{"formula": "TiNbSi2", "sg": "Immm", "xc": "PET-OMat-S (machine-learned potential)", "bulk modulus [GPa]": 152}
{"formula": "Ga3AlAs4", "sg": "R3m", "case": "uniaxial strain ∥ [1-100]: +4.5%", "xc": "PBEsol", "lattice constant a [Å]": 4.133, "lattice parameter c [Å]": 38.94, "density ρ [g/cm^3]": 4.773, "average distance from each atom to its closest neighbor [Å]": 2.457, "shortest As–neighbor distance in the first coordination shell [Å]": 2.452, "longest As–X distance (X = first-shell neighbor) [Å]": 2.509}
{"formula": "MnCoSn4", "sg": "I422", "case": "(110) in-plane biaxial strain of +1.5%", "xc": "PBE", "remark": "doubtful", "lattice constant a [Å]": 6.609, "lattice parameter c [Å]": 5.454, "density ρ [g/cm^3]": 8.210, "average distance from each atom to its closest neighbor [Å]": 2.793, "shortest Mn–neighbor distance in the first coordination shell [Å]": 2.727, "longest Mn–X distance (X = first-shell neighbor) [Å]": 2.843}
{"formula": "Na2MoO4", "sg": "Cmcm", "xc": "PBE", "density ρ [g/cm^3]": 3.110, "average distance from each atom to its closest neighbor [Å]": 1.940, "lattice constant a [Å]": 6.309, "unit-cell edge length b [Å]": 9.623, "lattice parameter c [Å]": 7.245, "mean distance between the molybdenum site and the 4 closest atoms [Å]": 1.780, "experimental value": "Na2MoO4 (cubic, H1_1 type, Fd-3m): density 3.6 g/cm³"}
{"formula": "strontium metaniobate", "sg": "P4/mmm", "case": "(001) in-plane biaxial strain of +0.75%", "xc": "PBEsol", "remark": "doubtful", "electron effective mass m* [m₀]": 0.39}
{"formula": "GeSi13", "sg": "R3m", "case": "+2% biaxial strain in the (0001) plane", "xc": "PBE", "calculated bandgap energy [eV]": 0.48}
{"formula": "CdHgSe2", "sg": "R3m", "xc": "r²SCAN+rVV10", "mean atomic volume [Å3/atom]": 28.9}
{"formula": "ScPb2TaO6", "sg": "Pmm2", "xc": "HSE06", "calculated bandgap energy [eV]": 3.66}
{"formula": "2H delafossite copper aluminum oxide", "xc": "PBEsol", "low-frequency dielectric constant": 9.5, "experimental value": "CuAlO2 (R-3m): static permittivity 9.3 (single crystal, in the basal plane, infrared reflectance and fringe fit)"}
{"formula": "VMnAg5", "sg": "Cm", "case": "shear strain of +2.25% between the [010] and [001] directions", "xc": "PBEsol", "remark": "not the ground state", "total magnetic moment per atom [μB/atom]": 0.94}
{"formula": "MnFe2Co", "sg": "Pmmm", "case": "uniaxial strain ∥ [100]: -1.5%", "xc": "MACE-MPA-0 (machine-learned potential)", "energy relative to the unstrained structure [meV per atom]": 0.944, "σ (uniaxial, tension positive) [GPa]": -1.773}
{"formula": "LiNbO3", "sg": "C2/m", "xc": "PBEsol", "minimum optical phonon frequency ω_min at the Γ point (imaginary modes negative) [cm⁻¹]": 64.01, "direction-averaged optical dielectric constant": 4.378, "mean long-wavelength refractive index": 2.092, "experimental value": "LiNbO3 (R3c): electronic permittivity 4.5 (single crystal, at 1060 nm, square of refractive index at 1.06 um), refractive index 2.2 (average index)"}
{"formula": "Co2NiCu2", "sg": "Imm2", "case": "+0.5% biaxial strain in the (010) plane", "xc": "PBEsol", "D(E) averaged from about 0.2 eV below to about 0.2 eV above EF [states/eV per atom]": 1.083, "spin polarization P close to the Fermi level [%]": -69.09, "maximum site-projected spin moment [μ_B]": 1.624, "energy relative to the unstrained structure [meV per atom]": 0.351, "mean in-plane stress σ∥ (positive = tensile) [GPa]": 1.113}
{"formula": "NiAs-type SnCu", "xc": "LDA", "minimum optical phonon frequency ω_min at the Γ point (imaginary modes negative) [cm⁻¹]": 129.7}
{"formula": "Mg3Zn5O8", "sg": "P3m1", "case": "shear strain of +4.5% between the [11-20] and [0001] directions", "xc": "PBEsol", "hole conductivity effective mass (directional harmonic mean) [m₀]": 0.906, "energy relative to the unstrained structure [meV per atom]": 3.034, "shear stress component [GPa]": 1.833}
{"formula": "α-quartz silica", "xc": "PBE+D3(BJ)", "remark": "doubtful", "hole conductivity effective mass (directional harmonic mean) [m₀]": 3.083}